Computed values

PBEsol predicts that the orthorhombic Cd2Te3Zn(010) surface [Imm2, No. 44] (6.7-Å-thick slab) has a CBM depth below vacuum of 3.60 eV. Experimentally, undoped BaZr0.5Sn0.5O3 (alloy, Pm-3m) has a band gap of 4.2 eV (UV-vis diffuse reflectance at room temperature). AM05 gives a neutral oxygen vacancy (next to 2 Sn) in tetragonal Ba2O6SnZr [P4/mmm, No. 123] (30-atom supercell) a calculated largest Eg near the Fermi energy of 0.607 eV and a calculated energy of the lowest unoccupied state relative to the highest occupied state of 0.607 eV. MACE-MPA-0 (machine-learned potential) gives hexagonal Mo3N4Ti [P-6m2, No. 187] an average volume per atom of 9.9 Å3/atom. PW91 predicts that a neutral sulfur vacancy (next to 1 Mo and 2 Re) in rhombohedral MoRe3S4Te4 [R3m, No. 160] (24-atom supercell) has a density of states within about 0.4 eV of the Fermi energy of 0.364 states/eV per atom. PBEsol predicts that the monoclinic Mo3N4Ta(010) surface [C2/m, No. 12] (5.7-Å-thick slab) has a workfunction of 3.91 eV. MACE-MPA-0 (machine-learned potential) gives tetragonal CoFe2Mn [P4mm, No. 99] a ΔEf of 0.01 eV per atom. rSCAN predicts that a sheet of Ga3TeS2 has a CBM depth below vacuum of 3.94 eV. PBEsol predicts that a neutral F vacancy in Tl2SiF6 [Fm-3m] (36-atom cell) has an avg. 1NN radial relaxation around the defect (+ outward, − inward) of 0.133 Å and a maximum atomic displacement in the host lattice of 0.133 Å.